Computed values

| compound | symmetry | case | experiment | method | result |
|---|---|---|---|---|---|
| As1 P1 Si1 Zn1 | R3m | -3% biaxial strain in the (0001) plane | - | r²SCAN | total density of states (TDOS) at EF 0.296 states/eV per atom; mean magnitude of the group velocity on the Fermi surface 4.574 10⁵ m/s |
| Ga | R-3m | - | Ga (Cmcm): volume = 18.68 Å³/atom (257 K, diffraction) | r²SCAN | average volume per atom 21.7 Å³/atom |
| Al3 B1 Ga5 N12 Sc3 | P31m | -2% biaxial strain in the (10-10) plane | - | r²SCAN | calculated bandgap 2.68 eV |
| TaWMo2 | P2/m | - | - | RPBE | D(E) averaged from about 0.2 eV below to about 0.2 eV above EF 0.419 states/eV per atom; mean magnitude of the group velocity on the Fermi surface 7.239 10⁵ m/s; G_Hill 110.6 GPa; E_Hill 289.4 GPa; Poisson's ratio νH in the Hill approximation 0.309; longitudinal wave velocity of the polycrystalline aggregate 5.374 km s⁻¹ |